First-principles data

Within HLE16, Li₂PtO₃ (space group C2/m, no. 12) (under uniaxial strain of +2.25% in the [100] direction, other dimensions fixed) is found to have a mean electronic relative permittivity of 5.280 and a long-wavelength refractive index (mean over directions) of 2.298. CdIn₂GeSb₄ (space group I-42m, no. 121) was studied in SG4, where its energy of formation equals 0.05 eV/atom. GaB₄As₃PSb (space group P1, no. 1) was studied in r²SCAN (remark: without LO-TO splitting), where its top optical phonon equals 692 cm-1. Within HSE, AgCuGa₂Se₂Te₂ (space group C2, no. 5) is found to have a lattice constant a of 8.492 Å, a lattice constant b of 11.62 Å, a lattice constant c of 5.971 Å, a density of 5.700 g/cm³, a mean distance to the nearest neighbour of 2.521 Å and a β of the conventional cell of 134.3 °. Nb₂Ru₆B (space group Fm-3m, no. 225) was studied in rVV10, where its density of states within about 0.2 eV of the Fermi level equals 0.740 states/eV per atom. W₃N₂ (space group R-3m, no. 166) was studied in MACE-MPA-0 (machine-learned potential) (remark: doubtful: it relaxed to a cell whose proportions differ from the given one's by over 8%), where its energy of formation equals -0.05 eV/atom. α-PbO (space group P4/nmm, no. 129) (under uniaxial strain of +3% in the [001] direction, other dimensions fixed) was studied in LDA, where its energy relative to the unstrained cell equals 1.255 meV/atom and its uniaxial stress, positive in tension equals 0.642 GPa. ordered Mg₀.₁₂₅Hg₀.₂₅Zn₀.₆₂₅S (space group P3m1, no. 156) was studied in M06-2X, where its calculated smallest direct gap equals 4.245 eV. Na₂SICl₃Br₂ (space group Fmm2, no. 42) was studied in HSE, where its calculated band gap equals 2.05 eV. NiCuIn₄ (space group P4/mmm, no. 123) (using the NiAuIn₄ cell parameters) was studied in OFR2, where its density of states within about 0.2 eV of the Fermi level equals 0.384 states/eV per atom. η-AuSn₄ (space group Ccce, no. 68) (under biaxial strain of -1.6% in the (010) plane) was studied in GGA-PBEsol (remark: without LO-TO splitting), where its top optical phonon equals 144 cm-1. ZrMn2B4 (space group Imm2) was studied in MACE-MPA-0 (machine-learned potential) (remark: doubtful: it relaxed to a cell whose proportions differ from the given one's by over 8%), where its energy of formation equals -0.51 eV/atom. CuInSn (space group P42/mmc) was studied in HISS, where its volume equals 21.5 Å³/atom. fluorite-type PtSn₂ was studied in GGA-PBEsol (remark: doubtful), where its density of states within about 0.4 eV of the Fermi level equals 0.425 states/eV per atom. Ga₂At₃ (space group I4₁/amd, no. 141) (under biaxial strain of -1.5% in the (110) plane) was studied in r²SCAN, where its lattice constant a equals 6.689 Å, its lattice constant c equals 16.67 Å, its density equals 6.856 g/cm³, its mean distance to the nearest neighbour equals 3.335 Å, its shortest distance from At to its first shell of neighbours equals 3.324 Å and its longest distance from At to its first shell of neighbours equals 3.436 Å. Within r²SCAN, BeZn₃SeS₃ (space group Pmm2, no. 25) is found to have a density of 4.171 g/cm³, a mean distance to the nearest neighbour of 2.238 Å, a lattice constant a of 3.769 Å, a lattice constant b of 7.504 Å, a lattice constant c of 5.354 Å and a mean distance from S to its 4 nearest neighbours of 2.298 Å. Within GAM, Ca₃AsBrCl₂ (space group P4/mmm, no. 123) is found to have an elastic Debye temperature of 306.9 K. CsInO2 (space group R-3m) was studied in TM, where its calculated band gap equals 2.23 eV. Within mBEEF, SrPbMg₂O₂S₂ (space group P3m1, no. 156) is found to have a mean electron mass of 0.48 m_e. Cs3Li3Sb2 (space group R-3m) was studied in GGA-PBEsol (remark: doubtful), where its hole mass (harmonic mean over directions) equals 1.307 m_e. Within rSCAN, ordered In₀.₆Ga₀.₄As₀.₈Sb₀.₂ (space group R3m, no. 160) (remark: doubtful: it includes the strain energy of another functional's geometry) is found to have an energy of formation of -0.32 eV/atom. Within GGA-PBEsol, IrCo₇ (space group Fm-3m, no. 225) is found to have a density of states within about 0.2 eV of the Fermi level of 1.312 states/eV per atom, a spin polarisation near the Fermi level of -44.36 %, a shear modulus (Hill average) of 125.8 GPa, a Young's modulus (Hill average) of 320.8 GPa, an elastic constant C11 of 341.4 GPa and an elastic constant C12 of 186.1 GPa. Within r²SCAN, Sc2InN3 (space group I4/mmm) (+2.25% biaxial strain in the (001) plane) is found to have a lattice constant a of 3.295 Å, a lattice constant c of 13.53 Å, a density of 5.578 g/cm³, a mean distance to the nearest neighbour of 2.223 Å, a shortest distance from Sc to its first shell of neighbours of 2.191 Å and a longest distance from Sc to its first shell of neighbours of 2.330 Å. Within GGA-PBEsol, TaPd₂ (space group Immm, no. 71) (under biaxial strain of -0.75% in the (100) plane) is found to have a density of states within about 0.2 eV of the Fermi level of 0.577 states/eV per atom, a mean Fermi velocity of 5.202 10⁵ m/s, an energy relative to the unstrained cell of 1.859 meV/atom and a mean in-plane stress, positive in tension of -2.572 GPa. Within SevenNet-l3i5 (machine-learned potential), KAg₂PO₃S (space group Cm, no. 8) is found to have a shear modulus (Hill average) of 12.49 GPa, a Young's modulus (Hill average) of 33.56 GPa, a Poisson's ratio (Hill average) of 0.343, a longitudinal speed of sound in a polycrystal of 3.433 km/s, a transverse speed of sound in a polycrystal of 1.677 km/s and an elastic Debye temperature of 217.7 K. Within GGA-PBEsol, Sc₃RhZn₂ (space group P4/mmm, no. 123) is found to have a density of 5.868 g/cm³, a mean distance to the nearest neighbour of 2.809 Å, a lattice constant a of 3.261 Å, a lattice constant c of 9.806 Å and a mean distance from the Sc site to its first shell of neighbours of 2.967 Å. In the lab, unstrained FeCo2Ga (Fm-3m) shows a net moment of 1.26 μB/atom. Heusler FeCo₂Ga (-1.5% strain applied along the [111] axis) was studied in LDA, where its net moment equals 1.23 μB/atom. MgS (space group P4₂/mnm, no. 136) (using the MgSe cell parameters) was studied in evGW0@r²SCAN, where its calculated smallest direct gap equals 4.812 eV. Within GGA-PBEsol, Rb2CdF2Br2 (space group I4/mmm) is found to have a lowest optical phonon at the zone centre (negative if imaginary) of 42.62 cm⁻¹, a mean electronic relative permittivity of 2.957, a long-wavelength refractive index (mean over directions) of 1.720 and a birefringence (extraordinary less ordinary index) of 0.087. Within r²SCAN+rVV10, Hf₂TiCoV₄Ge₄ (space group Amm2, no. 38) is found to have an energy of formation of -0.43 eV/atom. Within r²SCAN+D3(BJ), NbWSSe3 (space group P3m1) (at 4 GPa) is found to have a lattice constant a of 3.296 Å, a lattice constant c of 12.26 Å, a density of 7.855 g/cm³, a mean distance to the nearest neighbour of 2.505 Å, a shortest distance from S to its first shell of neighbours of 2.417 Å and a longest distance from S to its first shell of neighbours of 2.417 Å. Within SOGGA11, CaBiO₂I (space group I4mm, no. 107) is found to have an energy of formation of -1.39 eV/atom.